## rutile hafnium dioxide (space group P4₂/mnm, tetragonal)
PBE results
volume per atom: 12.8 Å^3/atom
measured: HfO2 (P21/c): volume 11.53 Å³/atom (diffraction)

## GeAs (germanium monoarsenide) (space group P4/mmm, tetragonal)
PBEsol results
volume per atom: 19.3 Å^3/atom

## zinc-blende AlP (space group F-43m)
LDA results
volume per atom: 20.1 Å^3/atom

## Tl₂SnCl₆ (thallium hexachlorostannate) (space group I4/mmm, tetragonal)
r2SCAN+rVV10 results
volume per atom: 26.7 Å^3/atom
measured: Tl2SnCl6 (Fm-3m): volume 27.53 Å³/atom (diffraction)

## ordered Hf₀.₅Ti₀.₅Si (space group Pmc2₁, orthorhombic)
PBE results
volume per atom: 16.2 Å^3/atom

## H₂Zn₄AsPO₁₀ (space group P1, triclinic)
r²SCAN results
volume per atom: 11.2 Å^3/atom

## CaCdPb (space group P6̄2m, hexagonal)
PET-OMAD-S (machine-learned potential) results
volume per atom: 26.9 Å^3/atom

## Tl₃TaSe₄ (thallium tantalum selenide) (space group I4̄3m, cubic)
PBE results
volume per atom: 32.8 Å^3/atom

## TaPO5 (space group P4/nmm)
SevenNet-l3i5+D3(BJ) (machine-learned potential) results
volume per atom: 12.0 Å^3/atom
measured: TaPO5 (P21/c): volume 14.08 Å³/atom (diffraction)

## ordered Mg₀.₂₅Zn₀.₇₅O (space group Cm, monoclinic)
rigid-ion Morse (force field) results
volume per atom: 11.7 Å^3/atom

## Ba₄H₃FCl₄ (space group I4̄2m, tetragonal)
PET-MAD-S 1.6 (machine-learned potential) results
volume per atom: 23.3 Å^3/atom

## Cu₇AuAg₄Sn₄ (space group P4̄3m, cubic)
PBEsol results
volume per atom: 15.8 Å^3/atom

## BiSb₃Se₂Te₄ (space group Pm, monoclinic)
PET-OMAD-S+D3(BJ) (machine-learned potential) results
volume per atom: 28.5 Å^3/atom

## WRuO₄ (space group Cmmm, orthorhombic)
PET-OMAD-S (machine-learned potential) results
volume per atom: 10.8 Å^3/atom

## B₄Sb₃P (space group P4̄3m, cubic)
PET-MAD-S 1.6+D3(BJ) (machine-learned potential) results
volume per atom: 16.0 Å^3/atom

## B6N3As2P (space group P31m)
LDA results
volume per atom: 9.2 Å^3/atom